According to PET-OMat-S (machine-learned potential), Cs6CoZnCl10 (space group I-42m) has a GH of 5.84 GPa, a Hill-averaged Young's modulus of 14.91 GPa, an elastic stiffness c11 of 15.32 GPa, an elastic stiffness c12 of 7.47 GPa, an elastic stiffness c13 of 9.07 GPa and an elastic stiffness c33 of 19.10 GPa. As measured, NiO (R-3m) has a shear modulus of 90.5 GPa (trigonal, single crystal, 296 K, Hill average from single-crystal constants, ultrasonic pulse) and a Young's modulus of 231.9 GPa (single crystal, 298 K, Voigt-Reuss-Hill average of measured pseudocubic elastic constants). According to PBEsol, rhombohedral NiO (space group No. 166) has a GH of 77.28 GPa, a Hill-averaged Young's modulus of 207.9 GPa, an elastic stiffness c11 of 324.6 GPa, an elastic stiffness c12 of 165.8 GPa, an elastic stiffness c13 of 186.7 GPa and an elastic stiffness c33 of 289.2 GPa. According to PET-OMat-S (machine-learned potential), tetragonal NbSiBi (space group No. 129) has a GH of 75.17 GPa, a Hill-averaged Young's modulus of 183.8 GPa, an elastic stiffness c11 of 186.9 GPa, an elastic stiffness c12 of 92.74 GPa, an elastic stiffness c13 of 69.89 GPa and an elastic stiffness c33 of 161.3 GPa. At the MACE-MPA-0 (machine-learned potential) level, tetragonal ordered Mg0.25Hg0.75Se0.25Te0.75 (space group No. 123) shows a GH of 15.94 GPa, a Hill-averaged Young's modulus of 42.67 GPa, an elastic stiffness c11 of 69.35 GPa, an elastic stiffness c12 of 31.16 GPa, an elastic stiffness c13 of 31.06 GPa and an elastic stiffness c33 of 71.16 GPa. At the SevenNet-l3i5 (machine-learned potential) level, monoclinic TiV3O8 (space group No. 12) shows a GH of 84.95 GPa, a Hill-averaged Young's modulus of 225.6 GPa, a Voigt-Reuss-Hill Poisson ratio ν_VRH of 0.328, a polycrystalline longitudinal sound velocity of 8.723 km/s, a polycrystalline transverse sound velocity of 4.412 km/s and a θD^el of 674.1 K. Experimentally, Ge (Fd-3m) has a shear modulus of 54.5 GPa (isotropic aggregate from single-crystal elastic constants) and a Young's modulus of 133 GPa (single crystal, 298 K, whisker, along its axis). At the revPBE level, hexagonal-diamond Ge (space group P63/mmc) shows a GH of 41.20 GPa, a Hill-averaged Young's modulus of 101.2 GPa, an elastic stiffness c11 of 125.5 GPa, an elastic stiffness c12 of 40.37 GPa, an elastic stiffness c13 of 22.39 GPa and an elastic stiffness c33 of 136.4 GPa. At the SevenNet-0+D3(BJ) (machine-learned potential) level, In4Se3S (space group P3m1) shows a GH of 12.30 GPa, a Hill-averaged Young's modulus of 32.96 GPa, an elastic stiffness c11 of 66.03 GPa, an elastic stiffness c12 of 32.53 GPa, an elastic stiffness c13 of 16.05 GPa and an elastic stiffness c33 of 53.44 GPa. At the MACE-MPA-0 (machine-learned potential) level, cubic ordered InSb0.25As0.75 (space group No. 215) shows a GH of 18.61 GPa, a Hill-averaged Young's modulus of 49.38 GPa, an elastic stiffness c11 of 61.38 GPa, an elastic stiffness c12 of 40.54 GPa, an elastic stiffness c44 of 27.43 GPa and a Voigt-Reuss-Hill Poisson ratio ν_VRH of 0.327. According to EAM (force field), rhombohedral AgAuAl (space group No. 160) (remark: doubtful: it relaxed to a cell whose proportions differ from the given one's by over 8%) has a GH of 27.76 GPa, a Hill-averaged Young's modulus of 77.20 GPa, an elastic stiffness c11 of 174.0 GPa, an elastic stiffness c12 of 110.2 GPa, an elastic stiffness c13 of 82.55 GPa and an elastic stiffness c33 of 162.2 GPa. At the SevenNet-0 (machine-learned potential) level, trigonal PbGe7 (space group No. 156) shows a GH of 9.35 GPa, a Hill-averaged Young's modulus of 25.96 GPa, an elastic stiffness c11 of 47.80 GPa, an elastic stiffness c12 of 30.11 GPa, an elastic stiffness c13 of 34.20 GPa and an elastic stiffness c33 of 61.93 GPa. According to LDA, AlIn2GaAs2Bi2 (space group Pmm2) has a GH of 25.46 GPa, a Hill-averaged Young's modulus of 65.68 GPa, a Voigt-Reuss-Hill Poisson ratio ν_VRH of 0.290, a polycrystalline longitudinal sound velocity of 3.665 km/s, a polycrystalline transverse sound velocity of 1.993 km/s and a θD^el of 215.6 K. According to MACE-MPA-0 (machine-learned potential), orthorhombic AuIn3 (space group No. 71) has a GH of 5.47 GPa, a Hill-averaged Young's modulus of 15.73 GPa, a Voigt-Reuss-Hill Poisson ratio ν_VRH of 0.436, a polycrystalline longitudinal sound velocity of 2.335 km/s, a polycrystalline transverse sound velocity of 0.785 km/s and a θD^el of 90.58 K.